Computed values

compound; space group; measured; theory; V/N [Å³ per atom]
trigonal Ta5W; P-3m1; -; HSE06; 17.7
zinc-blende PbSe; -; PbSe (Fm-3m): volume = 28.67 Å³/atom (298 K, diffraction); r2SCAN+rVV10+SOC; 39.3
ScPd2Ga2; P-3m1; -; LDA; 16.7
LiMg2NTe; P4/mmm; -; PET-OMAD-S (machine-learned potential); 15.7
cubic ordered Sc3Al0.5Ga0.5N; Fm-3m; -; MS1; 17.2
orthorhombic ordered Hf0.5Zr0.25Ti0.25O2; Cmm2; -; CHGNet 0.3.0 (machine-learned potential); 12.3
cubic In2Ge2Te7; Fd-3m; -; PET-MAD-S 1.6 (machine-learned potential); 31.8
monoclinic Cd3Zn3SeOTe4; Cm; -; MACE-MPA-0 (machine-learned potential); 28.6
monoclinic SbAsV2O8; P2; -; HSE06; 17.3
TaNb2Cu6In3; Cmmm; -; BEEF-vdW; 16.3
cubic ordered Ba0.5Sr0.5; Pm-3m; -; PBEsol; 54.8
trigonal Nb5WC3N3; P3m1; -; PET-OMAD-S (machine-learned potential); 10.6
trigonal Ni3Ga2Al; P-3m1; -; HSE06; 11.9
monoclinic HfS3; P21/m; -; LDA+U; 19.2
rhombohedral CdAt2; R-3m; -; r2SCAN+D3(BJ); 39.1
tetragonal Ta2NbAu; P4/mmm; -; PBEsol; 17.4